Calculated properties

compound & space group & system & method & remark & result & measured \\
\hline
wurtzite aluminum nitride & P6$_{3}$mc & - & DFT-LDA & - & K$_{0}$ 205 GPa & bulk modulus 200 GPa (polycrystal, ultrasonic) \\
niobium titanium silicide (NbTi$_{2}$Si$_{6}$) & C222 & - & revTPSS & doubtful: it includes the strain energy of another functional's geometry & E$_{form}$ -0.71 eV per atom & - \\
vanadium nickel carbide (V$_{3}$Ni$_{5}$C$_{2}$) & P4/mbm & - & GGA-PBE & - & volume 10.3 Å^3/atom & - \\
Fe$_{3}$Mn$_{6}$GeSi$_{2}$ & P$\bar{3}$m1 & -0.75% biaxial strain in the (0001) plane & GGA-PBEsol & - & unit-cell parameter a 3.905 Å; lattice parameter c 9.686 Å; crystal density 8.127 g/cm^3; average nearest-neighbor distance 2.390 Å; shortest bond length from Mn to its first coordination sphere 2.385 Å; distance from manganese to the furthest atom in its first coordination sphere 2.820 Å & - \\
indium bismuth oxide (InBiO$_{4}$) & Cmcm & - & DFT-LDA & doubtful & electronic DOS in a window of about ±0.4 eV centered on the Fermi energy 0.061 states/eV per atom & - \\
ruthenium iridium oxide (RuIr$_{3}$O$_{8}$) & C2/m & +4.5% shear strain between [001] and [100] & TPSS & - & electronic DOS in a window of about ±0.4 eV centered on the Fermi energy 0.468 states/eV per atom & - \\
PtAuRuAl intermetallic & Pmmm & at 9 GPa & GGA-PBEsol & - & electronic DOS in a window of about ±0.2 eV centered on the Fermi energy 0.832 states/eV per atom; average band velocity magnitude at E$_{F}$ 3.896 10⁵ m/s & - \\
In$_{8}$NAs$_{4}$Sb$_{3}$ & P3m1 & - & PET-OMat-S (machine-learned potential) & - & volume 30.4 Å^3/atom & - \\